Compound	Space group	Case	Theory	Remark	Average volume per atom [Å³ per atom]	experiment
Ta5Ru	C2/m	-0.5% biaxial strain in the (001) plane	PBEsol	-	16.7	-
C2Sb2O6S2	C2/c	at p = 6 GPa	HSE06+D3(BJ)	-	14.3	-
ordered Cu2CdGeSe0.5S0.5Te3	Cm	-	HSE06	-	26.8	-
Pb4MnSe2Te3	I4mm	biaxial ε∥ = -2.4%, (001) plane	r2SCAN	not the ground state	29.7	-
CrCu2	Pnma	-	MACE-MPA-0 (machine-learned potential)	not the ground state	12.9	-
Ru4LiGaGe2	P4/mmm	-	vdW-DF3-opt2	-	13.2	-
Ag3AuZn2O8	P-1	-	HSE06	-	11.8	-
Pt6AgAu	P4/mmm	+3% biaxial strain in the (001) plane	r2SCAN-L	-	16.4	-
RuPdAs	F-43m	-	AM05	-	15.5	-
Ba2AgAuIn	Imm2	-	PBEsol	-	29.7	-
Pt3Cu4	R3m	biaxial ε∥ = +2%, (0001) plane	PBEsol	-	13.5	-
Ta5Mn	Cmmm	biaxial ε∥ = -3%, (001) plane	r2SCAN	-	16.4	-
Ga6P3AsSb2	P3m1	-	PBEsol	-	23.3	-
Ta8Te3	R-3m	-	optPBE-vdW	-	20.3	-
NdPd2Sn2	I4/mmm	-	HSE06	doubtful: the cell isn't fully relaxed	22.7	-
copper cadmium tin selenide	Pmm2	-	PBEsol	-	24.2	Cu2CdSnSe4 (I-42m): volume 24.26 Å³/atom (diffraction)
HgPb2Sn3Te5Se	Cm	-	r2SCAN	-	31.9	-
C8H4Cl2N2	C2/c	at p = 2 GPa	rVV10	-	10.7	C8H4Cl2N2 (C2/c) at ambient pressure: volume 12.25 Å³/atom (120 K, diffraction)
CuTlS2	P-4m2	-	r2SCAN	-	22.3	CuTlS2 (I-42d): volume 21.87 Å³/atom (diffraction)
FePdNi	C2/m	-	HISS	-	13.8	-
TiTa2NiSi4	Pmm2	-	HSE06	-	14.5	-
Ti6PtIn	Pm-3	at p = 1.5 GPa	r2SCAN+SOC	-	16.6	-
Ba3ZrTi2O9	Pmm2	at 3 GPa	PET-OMat-S+D3(BJ) (machine-learned potential)	-	13.5	-
CoSnBi	R-3m	-	rVV10	-	23.0	-